How well do first-principles methods describe Ag2Cr2O7 (P-1)?

Volume
- experiment: 13.74 Å³/atom (diffraction)
- calculated, r²SCAN+rVV10: 12.77 Å³/atom
- calculated, r²SCAN+U: 13.74 Å³/atom
- calculated, r2SCAN: 13.27 Å³/atom

Formation energy
- experiment: -1218 kJ/mol, or -1.148 eV/atom (formation enthalpy, 298 K)
- calculated, r2SCAN: -1.38 eV/atom
- calculated, the RPA on formation and cohesion (on r²SCAN's orbitals): -1.24 eV/atom
- calculated, r²SCAN+U: -1.289 eV/atom
- calculated, r²SCAN+rVV10: -1.404 eV/atom

Density
- experiment: 4.77 g/cm³ (298 K)
- experiment: 4.74 g/cm³ (triclinic)
- calculated, r2SCAN: 4.91 g/cm³
- calculated, r²SCAN+U: 4.69 g/cm³
- calculated, r²SCAN+rVV10: 5.11 g/cm³